First-principles data

PtLa₂SrO₅ (P4/mbm); r²SCAN; energy above the convex hull: 41 meV/atom; cohesive energy: 6.14 eV per atom; theoretical density: 7.71 g/cc; ΔEf with SOC: -2.851 eV per atom
In₆Se₇ (P2₁/m); r2SCAN+rVV10; centroid of the phonon DOS: 117 cm^-1; ΘD from the first moment of the phonon DOS: 224 K; maximum phonon gap: 0 cm^-1; ZPE: 21.7 meV/atom; cv at 298 K: 0.253 J/(g K)
Nd₄O₄Se₃ (Amm2); r²SCAN (remark: signs depend on the cell's orientation); SHG coefficient d31: -41.8 pm/V; SHG coefficient d33: -2.31 pm/V; SHG coefficient d32: -0.06 pm/V
IrO₅P (C2/c); r²SCAN; magnetic moment: 0.16 μB/atom
IrBaTeO₆ (P312); r2SCAN and HSE06; 11 component of the elastic stiffness tensor in Voigt notation: 202 GPa; 12 component of the elastic stiffness tensor in Voigt notation: 114 GPa; 13 component of the elastic stiffness tensor in Voigt notation: 56.1 GPa; 33 component of the elastic stiffness tensor in Voigt notation: 113 GPa; 44 component of the elastic stiffness tensor in Voigt notation: 33.8 GPa; 15 component of the elastic stiffness tensor in Voigt notation: -15.1 GPa
GaZr2(PO4)3 (R-3c), holes; r2SCAN+SOC (remark: The holes are so heavy that they may hop rather than move in bands, which the calculation assumes); maximum power factor divided by relaxation time at 300 K: 6.0 ×10¹⁰ W/(m K² s); maximum power factor divided by relaxation time at 600 K: 4.6 ×10¹⁰ W/(m K² s); maximum power factor divided by relaxation time at 900 K: 3.8 ×10¹⁰ W/(m K² s)
Ca₂BaAs₂ (P3̄m1); r2SCAN+rVV10; cell volume per atom: 32.5 Å^3/atom
Sb₂AsSe₂ (C2/m), valence-band holes; r2SCAN+SOC (remark: The undoped crystal's own electrons and holes change the coefficient by 10 μV/K or more up to 10¹⁹ per cm³ at 300 K, up to 10¹⁹ at 600 K and up to 10²⁰ at 900 K, and the second set's often at heavier doping and lower temperature too. Those values, of which some even have their sign reversed, hang on the gap, and on giving electrons and holes the same relaxation time. r2SCAN usually makes a gap too narrow. HSE06 gives these bands a gap of 0.29 eV); (PF/τ)_max (300 K, abs(S) ≥ 100 μV/K): 3.1 ×10¹⁰ W/(m K² s); (PF/τ)_max (600 K, abs(S) ≥ 100 μV/K): 17 ×10¹⁰ W/(m K² s)
ZnSeO3·H2O (P21/c); r2SCAN+rVV10; root-mean-square displacement of zinc atoms along a at 298 K: 0.101 Å; rms displacement of Zn along the b axis at 298 K: 0.128 Å; root-mean-square displacement of zinc along the c axis at 298 K: 0.094 Å; root-mean-square displacement of hydrogen atoms along a at 298 K: 0.190 Å; rms displacement of H along the b axis at 298 K: 0.197 Å; root-mean-square displacement of hydrogen along the c axis at 298 K: 0.171 Å
AlCo₂Si₂ (P3̄m1), at T = 600 K; r²SCAN; median mean free path of heat-carrying phonons: 17 nm; median vg of heat-carrying phonons: 4.2 km/s; median relaxation time τ of the heat carriers: 3.5 ps
TiSc₂O₅ (Cmcm), at T = 300 K; r²SCAN; lattice thermal conductivity: 9.0 W m-1 K-1; isotopically pure lattice thermal conductivity: 9.0 W m-1 K-1; lattice thermal conductivity κL for 100 nm grains: 6.0 W m-1 K-1; lattice component of thermal diffusivity: 3.6 mm²/s; volumetric heat capacity at constant volume: 2.48 MJ/(m³ K); mode-heat-capacity-weighted average anharmonic linewidth as a percentage of frequency: 2.5
Si3As4 (P-43m); r²SCAN (remark: signs depend on the cell's orientation); piezoelectric constant e14: 0.23 C/m²
MgAlO(AsO4) (C2/c); r²SCAN (remark: has imaginary modes); wavenumber of the most imaginary phonon mode: -51 cm^-1; phonon cutoff frequency: 959 cm^-1; maximum longitudinal phonon frequency at the Gamma point: 959 cm^-1
LaAlP₂O₈ (P3̄), at T = 300 K; r²SCAN; lattice thermal conductivity along the a axis within a single 100 nm grain: 3.2 W m-1 K-1; phonon thermal conductivity in the b direction inside one 100 nm grain: 3.2 W m-1 K-1; intragrain lattice thermal conductivity along c for a grain size of 100 nm: 2.1 W m-1 K-1
6H-zinc monosulfide (P6₃mc), at T = 600 K; r²SCAN; ω at 50% κph accumulation: 48 cm^-1; ω at 90% κph accumulation: 109 cm^-1
RuPdF₆ (R3̄); r2SCAN and HSE06; maximum polar LO phonon wavenumber: 663 cm^-1
ordered Hg₀.₅Cd₀.₅Se (R3m); r2SCAN+rVV10; average phonon frequency of the Hg atoms: 58 cm^-1; average phonon frequency of the Cd atoms: 98 cm^-1; average phonon frequency of the Se atoms: 147 cm^-1
magnesium selenite (Pnma), at T = 600 K; r²SCAN; lattice thermal conductivity along the a axis within a single 100 nm grain: 2.6 W m-1 K-1; phonon thermal conductivity in the b direction inside one 100 nm grain: 2.9 W m-1 K-1; intragrain lattice thermal conductivity along c for a grain size of 100 nm: 2.7 W m-1 K-1
calcium monophosphide (P6̄2m); r2SCAN+SOC (remark: The undoped crystal's own electrons and holes change the coefficient by 10 μV/K or more up to 10¹⁸ per cm³ at 600 K and up to 10¹⁹ at 900 K, and the second set's often at heavier doping and lower temperature too. Those values, of which some even have their sign reversed, hang on the gap, and on giving electrons and holes the same relaxation time. r2SCAN usually makes a gap too narrow. HSE06 gives these bands a gap of 0.97 eV); Sa (undoped, 300 K): 710 uV/K; Sa (undoped, 600 K): 442 uV/K; Sa (undoped, 900 K): 309 uV/K; Sc (undoped, 300 K): -632 uV/K; Sc (undoped, 600 K): -386 uV/K; Sc (undoped, 900 K): -292 uV/K
Cs2Cd(SeO3)2 (R-3m); r²SCAN; Froehlich coupling parameter of the electron polaron: 3.39; polaron binding energy E_pol (electron): 121 meV; effective mass of the electron polaron: 1.6 m_0; ⟨ħω_LO⟩: 35 meV
alpha-gallium(III) phosphate; HSE; high-frequency relative permittivity: 2.53; real part of the refractive index: 1.59; double refraction: 0.020; reflectance in the transparent region below the gap: 0.052; electronic dipole polarizability: 6.20 Å³ per formula unit; vs experiment: electronic permittivity 2.57 (optical), refractive index 1.603 (quartz type, at 589 nm)
monoclinic cobalt monogermanide (C2/m), at T = 300 K; r²SCAN; ω at 50% κph accumulation: 66 cm^-1; ω at 90% κph accumulation: 196 cm^-1
Cs2HAsO4·2H2O (P21/c); r²SCAN; average phonon frequency of the Cs atoms: 57 cm^-1; average phonon frequency of the H atoms: 1671 cm^-1; average phonon frequency of the As atoms: 309 cm^-1; average phonon frequency of the O atoms: 390 cm^-1
ordered Mg₀.₂₅Hg₀.₇₅Te (Pmn2₁); r2SCAN+rVV10 and r2SCAN; 11 component of the elastic stiffness tensor in Voigt notation: 58.8 GPa; 12 component of the elastic stiffness tensor in Voigt notation: 35.8 GPa; 13 component of the elastic stiffness tensor in Voigt notation: 28.5 GPa; 22 component of the elastic stiffness tensor in Voigt notation: 58.7 GPa; 23 component of the elastic stiffness tensor in Voigt notation: 28.4 GPa; 33 component of the elastic stiffness tensor in Voigt notation: 72.0 GPa